{"compound": "KTlIn2TeSe3", "space_group": "P4/mbm", "method": "r2SCAN+rVV10", "lattice thermal conductivity in its best direction at 300 K by the Boltzmann equation in r2SCAN [W/(m K)]": 0.75}
{"compound": "TiNb2B", "space_group": "Pmmn", "system": "spin-orbit: if heavy", "method": "DFT-r2SCAN", "logarithmic mean energy of the phonons that couple in r2SCAN, with any correction for spin-orbit coupling [meV]": 15.9, "London penetration depth without defects [nm]": 54, "coherence length without defects in r2SCAN, with any correction for spin-orbit coupling [nm]": 26, "spread of the superconducting gap over the Fermi surface in r2SCAN, with any correction for spin-orbit coupling [%]": 54, "product of λ and the phonons' mean square energy in r2SCAN, with any correction for spin-orbit coupling [meV²]": 453}
{"compound": "ordered Zr0.75Ti0.25O2", "space_group": "I-42m", "method": "r2SCAN+rVV10", "volume [Å³/atom]": 11}
{"compound": "Sc2NiS", "space_group": "Cmcm", "method": "G0W0@r2SCAN", "lifetime of electrons at 2 eV by G0W0 [fs]": 3.5, "inelastic mean free path of electrons at 2 eV by G0W0 [nm]": 0.9, "inelastic mean free path of electrons at 5 eV by G0W0 [nm]": 0.3, "lifetime of holes at 2 eV by G0W0 [fs]": 4.0, "inelastic mean free path of holes at 2 eV by G0W0 [nm]": 0.5}
{"compound": "Ba3Al2O5Te", "space_group": "P213", "method": "DFT-r2SCAN", "bulk modulus [GPa]": 70}
{"compound": "Sr2VMoO6", "space_group": "Fm-3m", "system": "(211) surface", "method": "DFT-r2SCAN", "work function [eV]": 3.6}
{"compound": "AgNbO3", "space_group": "Pbcm", "method": "DFT-HSE06", "volume [Å³/atom]": 12, "experimental value": "volume = 12.15 Å³/atom (292 K, diffraction)"}
{"compound": "NF3 (nitrogen trifluoride)", "space_group": "I-43m", "method": "r2SCAN+rVV10", "density [g/cm³]": 2.08, "energy above competing phases [meV/atom]": 14, "cohesive energy [eV/atom]": 2.42}